Calculated properties

| Formula | Symmetry | System | Theory | Cell volume per atom [Å3/atom] | experimental value |
|---|---|---|---|---|---|
| InGa$_{3}$O$_{6}$ | R3 | +2.4% [0001] uniaxial strain | PBE+D3(BJ) | 10.9 | - |
| FeTi$_{2}$S$_{2}$Se$_{2}$ | C2/m | external pressure of 10 GPa | PET-OMat-S (machine-learned potential) | 15.1 | - |
| Pb2ZrTiO6 | I4/m | +1.6% biaxial strain in the (001) plane | PET-OMat-S (machine-learned potential) | 13.7 | - |
| strontium nitride bromide | R-3m | - | PBE+D4 | 24.5 | volume = 24.37 Å³/atom (diffraction) |
| Ge$_{2}$STe | Cm | -1.2% [100] uniaxial strain | PBEsol | 22.5 | - |
| NaCoIrO$_{4}$ | P4$_{1}$22 | - | PBE+U | 11.8 | - |
| InAl$_{4}$P$_{2}$As$_{3}$ | R3m | - | PET-OMAD-S (machine-learned potential) | 22.8 | - |
| germanium nitride | I-43d | - | PBEsol | 11.3 | - |
| SnCdO$_{2}$ | P4mm | - | LDA | 16.2 | - |
| Co$_{3}$Ni$_{3}$P$_{2}$As$_{4}$ | Cm | under biaxial strain of +0.8% in the (010) plane | MACE-MPA-0 (machine-learned potential) | 13.5 | - |
| Ni$_{6}$TlAlN$_{2}$ | P4/mmm | under biaxial strain of +1.5% in the (001) plane | MACE-MPA-0 (machine-learned potential) | 11.6 | - |
| quartz-type boron phosphate | - | - | PET-OMAD-S (machine-learned potential) | 9.7 | volume = 9.48 Å³/atom (diffraction) |